{"formula": "SrCsCO3F", "sg": "P-6m2", "xc": "PBEsol", "remark": "doubtful", "hole mass (harmonic mean over directions) [m_e]": 1.953}
{"formula": "Sr4SbBr5", "sg": "C2/m", "xc": "PBEsol", "static permittivity": 7.9}
{"formula": "Mg2AsN3", "sg": "Cmc21", "xc": "PBEsol", "computed band gap [eV]": 2.61}
{"formula": "Zr4GeSi", "sg": "I422", "xc": "AM05", "volume [Å³ per atom]": 19.2}
{"formula": "karelianite (V2O3)", "case": "biaxially strained by -3.6% in the (10-10) plane", "xc": "PET-OMat-S (machine-learned potential)", "volume [Å³ per atom]": 10.4, "expt.": "unstrained V2O3 (R-3c): volume = 9.88 Å³/atom (diffraction)"}
{"formula": "MgGeN2", "sg": "R3m", "xc": "r²SCAN+D3(BJ)", "density [g/cm³]": 4.399, "mean distance to the nearest neighbour [Å]": 1.869, "lattice constant a [Å]": 3.187, "lattice constant c [Å]": 16.09, "mean distance from the Mg site to its 4 nearest neighbours [Å]": 2.018, "expt.": "MgGeN2 (Pna21): density = 4.41 g/cm³ (X-ray density, X-ray powder diffraction)"}
{"formula": "Hf2SnSiO8", "sg": "C2/m", "xc": "r²SCAN", "remark": "doubtful: two programs disagree under PBEsol; without LO-TO splitting", "top optical phonon [cm⁻¹]": 830}
{"formula": "W7Cr2V3", "sg": "Immm", "case": "biaxially strained by +3.6% in the (100) plane, cell otherwise fixed", "xc": "PBEsol", "density of states within about 0.4 eV of the Fermi level [states/eV per atom]": 0.571, "energy relative to the unstrained cell [meV/atom]": 67.93, "mean in-plane stress, positive in tension [GPa]": 19.50}
{"formula": "cubic perovskite SrFeO3", "sg": "Pm-3m", "case": "+3% uniaxial strain along [001]", "xc": "HSE06", "density of states within about 0.2 eV of the Fermi level [states/eV per atom]": 0.080, "spin polarisation near the Fermi level [%]": 100, "largest spin moment on one atom [μB]": 3.639, "energy relative to the unstrained cell [meV/atom]": 6.353, "uniaxial stress, positive in tension [GPa]": 5.723, "expt.": "unstrained SrFeO3 (perovskite, Pm-3m): ordered moment = 2.7 μB (for Fe, 77 K, helical spin structure)"}
{"formula": "Zr4P2Se3S", "sg": "Pm", "xc": "HSE06+D3(BJ)", "volume [Å³ per atom]": 20.6}
{"formula": "Cd6SeTe5", "sg": "P-4m2", "xc": "r²SCAN", "volume [Å³ per atom]": 34.1}
{"formula": "AlB2-type CrB2", "sg": "P6/mmm", "case": "+1.5% shear strain between [1-100] and [11-20]", "xc": "HISS", "lowest optical phonon at the zone centre (negative if imaginary) [cm⁻¹]": 447.0}
{"formula": "vacancy-ordered double perovskite Rb2TiCl6", "sg": "Fm-3m", "xc": "r²SCAN", "remark": "without LO-TO splitting", "top optical phonon [cm⁻¹]": 329}
{"formula": "CuPdSb2", "sg": "P-3m1", "xc": "PBEsol", "density [g/cm³]": 8.751, "mean distance to the nearest neighbour [Å]": 2.673, "lattice constant a [Å]": 4.162, "lattice constant c [Å]": 5.230, "mean distance from the Pd site to its 8 nearest neighbours [Å]": 2.702}
{"formula": "Al2TeSe4", "sg": "I4/m", "case": "under uniaxial strain of -3% in the [110] direction", "xc": "PBEsol+D3(BJ)", "remark": "doubtful: the k-points may have missed a band edge, or a crossing of bands", "computed smallest direct gap [eV]": 1.789}
{"formula": "Au2Cs4SbAs", "sg": "Amm2", "xc": "AK13", "mean electronic relative permittivity": 5.321, "long-wavelength refractive index (mean over directions)": 2.307}
{"formula": "AgNCO", "sg": "P21/m", "xc": "rVV10", "volume [Å³ per atom]": 15.0, "expt.": "volume = 14.89 Å³/atom (diffraction)"}
{"formula": "monoclinic NiP2", "sg": "C2/c", "xc": "HSE06", "computed smallest direct gap [eV]": 1.527, "expt.": "band gap = 0.5 eV (monoclinic, polycrystal, thermal gap, extrapolated to 0 K, resistivity versus temperature)"}
{"formula": "Al2Tl2SSe3", "sg": "P3m1", "xc": "HSEsol", "remark": "without LO-TO splitting", "top optical phonon [cm⁻¹]": 405}
{"formula": "eta-Ti3N2", "sg": "R-3m", "case": "at 4.5 GPa", "xc": "revTPSS", "density of states within about 0.2 eV of the Fermi level [states/eV per atom]": 0.471}
{"formula": "Zn3Pb3TeSe5", "sg": "Cm", "xc": "rVV10", "mean electron mass [electron masses]": 0.19}
{"formula": "orthorhombic AgCNS", "sg": "Pnnm", "case": "biaxially strained by -2% in the (001) plane", "xc": "PBEsol", "lowest optical phonon at the zone centre (negative if imaginary) [cm⁻¹]": 17.17, "mean electronic relative permittivity": 4.184, "long-wavelength refractive index (mean over directions)": 2.046}
{"formula": "Ir10MoTa", "sg": "C2/m", "xc": "PBEsol", "lowest optical phonon at the zone centre (negative if imaginary) [cm⁻¹]": 99.32}
{"formula": "CrCaOS", "sg": "Cmc21", "xc": "HSE06", "remark": "doubtful", "volume [Å³ per atom]": 18.0}
{"formula": "Al2AuCuO4", "sg": "P-6m2", "case": "1:1 superlattice", "xc": "r²SCAN", "volume [Å³ per atom]": 10.5}
{"formula": "PdSe2Br6", "sg": "P-1", "case": "at 4 GPa", "xc": "r²SCAN+D3(BJ)", "computed smallest direct gap [eV]": 1.184}
{"formula": "SnPdZr", "sg": "F-43m", "xc": "PET-OMAD-S (machine-learned potential)", "remark": "without LO-TO splitting", "top optical phonon [cm⁻¹]": 193}
{"formula": "AgCo3Mo2", "sg": "P-6m2", "xc": "PBEsol", "net moment [μB per atom]": 0.21}
{"formula": "Ni4PdW", "sg": "F-43m", "xc": "PBEsol", "energy of formation [eV per atom]": -0.10}
{"formula": "Ba2AgAs", "sg": "R-3m", "xc": "PBEsol", "lowest optical phonon at the zone centre (negative if imaginary) [cm⁻¹]": 57.82}
{"formula": "InAgI4", "sg": "I-4", "case": "at 3 GPa", "xc": "r²SCAN+D3(BJ)+SOC", "volume [Å³ per atom]": 34.7}
{"formula": "Ca2C3", "sg": "Pnnm", "xc": "vdW-DF3-opt1", "volume [Å³ per atom]": 16.6}